Task: estimate the DFT (PBEsol) result for tetragonal CuInSnSe4 [I-4].
Answer: volume 26.0 Å³ per atom

Task: estimate the DFT (r2SCAN) result for Zn5Se4Te [I-4m2] (+1% biaxial strain in the (100) plane).
Answer: volume 24.2 Å³ per atom

Task: estimate the DFT (r2SCAN) result for triclinic AgCuCdGeSeS3 [P1].
Answer: volume 22.1 Å³ per atom

Task: estimate the SevenNet-l3i5 (machine-learned potential) result for tetragonal Nb5Fe [P4/mmm].
Answer: volume 17.0 Å³ per atom

Task: estimate the BEEF-vdW result for orthorhombic IrPtGeSi [Pmn21].
Answer: volume 15.7 Å³ per atom

Task: estimate the DFT (r2SCAN) result for RbK2Cu3P2 [R-3m].
Answer: volume 23.7 Å³ per atom

Q: What does MACE-MPA-0 (machine-learned potential) give for monoclinic Sr2InSbO6 [C2/m]?
A: The volume is 13.9 Å³ per atom.

Experimentally, CaMg2Bi2 (P-3m1) at ambient pressure has a volume of 29.76 Å³/atom (diffraction).
Q: What does PET-OMAD-S+D3(BJ) (machine-learned potential) give for trigonal CaMg2Bi2 [P-3m1] (pressure: 0.5 GPa)?
A: The volume is 27.6 Å³ per atom.